First-principles data

With r2SCAN, we obtain for the (010) surface of TaNbAsP in Pc (9.6 Å film) a calculated VBM–CBM gap of 0.00 eV.
With PBE, we obtain for rhombohedral aluminum indium gallium sulfide (AlInGa₂S₆) in No. 146 a calculated VBM–CBM gap of 0.71 eV.
Calculations on the (11-20) surface plane of rhombohedral NaNCO in No. 160 (3.5 Å film) with HSE06@PBE yield a calculated VBM–CBM gap of 6.22 eV.
With HSE06, we obtain for the (110) surface plane of CsCl-type RhSc (13.5 Å film) a calculated VBM–CBM gap of 0.00 eV. As measured, bulk RhSc (CsCl type, Pm-3m) has a band gap of 0 eV (a metal, no gap).
Calculations on monoclinic lithium hafnate in No. 15 with PBE yield a calculated VBM–CBM gap of 4.58 eV.
Calculations on orthorhombic Mo₂WTaGe₄Si₄ in No. 44 with PBE yield a calculated VBM–CBM gap of 0.00 eV.
With RPBE, we obtain for orthorhombic GaInAl₂N₂As₂ in No. 35 a calculated VBM–CBM gap of 0.00 eV.
With PBE, we obtain for a sheet of SnGeSeO3 a calculated VBM–CBM gap of 1.83 eV.
With LDA, we obtain for orthorhombic hafnium titanium silicide (HfTiSi₄) in No. 38 a calculated VBM–CBM gap of 0.00 eV.
With PBE, we obtain for tetragonal ZrAs₂S₆ in No. 84 a calculated VBM–CBM gap of 0.83 eV.
Calculations on C in Fd-3m with GW (G0W0@PBE) yield a calculated VBM–CBM gap of 5.41 eV. In the lab, it shows a band gap of 5.3 eV (diamond, 300 K).
Calculations on TlGaSeTe in Fmmm with HSEsol yield a calculated VBM–CBM gap of 0.67 eV.
With PBEsol, we obtain for a (001) thin film of CuAl₅ intermetallic (about 13 Å thick ({111} on the underlying cubic axes), with Mg for the outermost Al) a calculated VBM–CBM gap of 0.00 eV.
With r2SCAN, we obtain for the (100) surface of Li3In in I4/mmm (8.4 Å film) a calculated VBM–CBM gap of 0.00 eV.
With BLYP, we obtain for alpha′-InAg₃ a calculated VBM–CBM gap of 0.00 eV.
With HSE06@PBE, we obtain for the (110) surface plane of B3 aluminum arsenide (6.0 Å film) a calculated VBM–CBM gap of 0.87 eV. When bulk AlAs (F-43m) is measured, the band gap is 2.16 eV.
Calculations on a (100) thin film of Fe₂Co₄Ni intermetallic (about 10 Å thick (on the ordered crystal's own axes), with Mn for the outermost Co) with PBEsol yield a calculated VBM–CBM gap of 0.00 eV.
With HSE06@PBE, we obtain for trigonal bismuth yttrium lutetium oxide (Bi₃Y₂LuO₉) in No. 157 a calculated VBM–CBM gap of 3.35 eV.
Calculations on matlockite-type PbFBr with LDA yield a calculated VBM–CBM gap of 2.35 eV.
With PBE, we obtain for the (010) surface plane of monoclinic hafnium titanate in No. 11 (7.7 Å film) a calculated VBM–CBM gap of 3.89 eV. In the lab, HfTiO4 (orthorhombic, Pbcn) shows an optical gap of 3.42 eV (film, as deposited, indirect allowed transition, XPS Hf:Ti 0.48:0.52, optical absorption).
With PBE, we obtain for cubic In₇Mo intermetallic in No. 229 (remark: not the ground state) a calculated VBM–CBM gap of 0.00 eV.
With PBEsol, we obtain for trigonal Ga₃In₃SbP₅ in No. 157 a calculated VBM–CBM gap of 0.75 eV.
With PBEsol, we obtain for PtPdAlZn in Fmmm a calculated VBM–CBM gap of 0.00 eV.
Calculations on Cd4SnSiO8 in F-43m with r2SCAN yield a calculated VBM–CBM gap of 1.21 eV.
With PBE+D3(BJ), we obtain for a sheet of 3R-MoS2 in R3m (2 layers) a calculated VBM–CBM gap of 1.21 eV.
With HSE06, we obtain for a (010) thin film of yttrium scandium indium nitride (Y₃Sc₂InN₆) (about 7 Å thick ({110} on the underlying tetragonal axes), with Al for the outermost Y) (remark: doubtful: the step to a band edge, which was taken from another method's bands, may not hold here) a calculated VBM–CBM gap of 0.97 eV.
With PBE, we obtain for MgAl2TiN4 in P-6m2 (remark: doubtful: the gap is so narrow that the bands may be crossed or inverted) a calculated VBM–CBM gap of 0.10 eV.
Calculations on a (110) thin film of barium chloride (about 10 Å thick) with WC yield a calculated VBM–CBM gap of 4.92 eV.
Calculations on the (0001) surface of α-quartz GeO2 in P3221 (5.7 Å film) with HSEsol yield a calculated VBM–CBM gap of 3.81 eV. When bulk GeO2 (hexagonal, quartz type, P3121) is measured, the band gap is 6.6 eV.
With HSE06@PBE, we obtain for the (110) surface of zinc-blende GaP in F-43m (15.6 Å film) a calculated VBM–CBM gap of 1.82 eV. As measured, bulk GaP (zinc blende, F-43m) has a band gap of 2.26 eV (indirect).
Calculations on the (110) surface plane of fcc rhodium (4.0 Å film) with LDA yield a calculated VBM–CBM gap of 0.00 eV. When bulk Rh (Fm-3m) is measured, the band gap is 0 eV (a metal, no gap).
With r2SCAN, we obtain for the (010) surface plane of orthorhombic cadmium antimonide in No. 61 (8.3 Å film) a calculated VBM–CBM gap of 0.95 eV. In the lab, bulk CdSb (Pbca) shows a band gap of 0.45 eV (300 K, quoted from Ermanis and Miller).